Computed values

A (100)-oriented surface of magnesium zinc oxide (Mg3ZnO4) (I4/mmm) (film 8.5 angstroms in thickness) was studied in HSE06@PBE, where its E_vac − E_CBM equals 2.24 eV.
When InGaS3 (P61) is measured, the band gap is 2.73 eV (imaging spectroscopic ellipsometry). Within GW (G0W0@PBE), indium gallium sulfide (InGaS3) (R32) is found to have a calculated VBM–CBM gap of 0.73 eV.
A (11-20)-oriented surface of scandium indium aluminum nitride (Sc2InAlN4) (R-3m) (film 7.9 angstroms in thickness) was studied in DFT (PBEsol), where its E_vac − E_CBM equals 3.23 eV.
When SnSe (orthorhombic (GeS-type, Pnma)) is measured, the electron affinity is 4.03 eV ((100) face, photoemission plus optical absorption). the (110) rock-salt tin monoselenide surface (Fm-3m) (film 12.6 angstroms in thickness) was studied in DFT (r2SCAN), where its E_vac − E_CBM equals 3.79 eV.
lead zinc sulfide (PbZnS2) (Cm) was studied in DFT (PBEsol), where its cell volume per atom equals 24.2 Å3/atom.
Within DFT (PBE), the neutral N vacancy in vanadium molybdenum nitride (VMoN2) (P-3m1) (supercell size: 36 atoms) is found to have a D(E) averaged from about 0.4 eV below to about 0.4 eV above E_F of 0.485 states/eV per atom.
the (110) cubic cesium hexafluoroaluminate surface (film 13.0 angstroms in thickness) was studied in PBE0@PBE, where its calculated VBM–CBM gap equals 7.67 eV.
Measurements on GaP (cubic, F-43m) find an electron affinity of 3.8 eV. the (10-10) wurtzite gallium phosphide surface (film 13.4 angstroms in thickness) was studied in revPBE, where its E_vac − E_CBM equals 3.75 eV.
Within PET-OMat-S (machine-learned potential), the (11-20) intermetallic RhCo surface (P-6m2) (film 8.0 angstroms in thickness) is found to have a surface energy per unit area of 2.37 J/m².
the (11-20) Hg2AsI surface (R3m) (film 9.0 angstroms in thickness) was studied in PET-OMAD-S (machine-learned potential), where its surface energy per unit area equals 0.08 J/m².
the (100) intermetallic Cu3Al4 surface (C2/m) (film 8.7 angstroms in thickness) was studied in MACE-MPA-0 (machine-learned potential), where its surface energy per unit area equals 0.95 J/m².
IrTe2 (C2/m) was studied in DFT (PBE) (remark: doubtful: it includes the strain energy of another functional's geometry), where its enthalpy of formation equals -0.09 eV per atom.
Experimentally, MoC (phase not stated) has a work function of 3.8 eV. the (10-10) molybdenum monocarbide surface (P63/mmc) (film 7.6 angstroms in thickness) was studied in rVV10, where its vacuum work function equals 4.80 eV.
InAg3O2 (Pmma) was studied in DFT (PBE), where its crystal density equals 6.511 g/cm3, its nearest-neighbor distance averaged over all atoms equals 2.131 Å, its cell parameter a equals 7.788 Å, its lattice parameter b equals 6.314 Å, its lattice constant c equals 4.880 Å and its mean bond length at the Ag site for 2-fold coordination equals 2.095 Å.
the (001) orthorhombic cobalt monophosphide surface (film 13.7 angstroms in thickness) was studied in revPBE, where its vacuum work function equals 4.95 eV.
Experimentally, Al0.5Ga1.5O3 (alloy, monoclinic beta, C2/m) has a band gap of 5.15 eV (film, XPS energy loss onset). Within PBE+D3, gallium aluminum oxide (Ga3AlO6) (Cm) is found to have a calculated widest band gap in the vicinity of the Fermi level of 2.488 eV and a calculated E_LUMO − E_HOMO of 2.488 eV.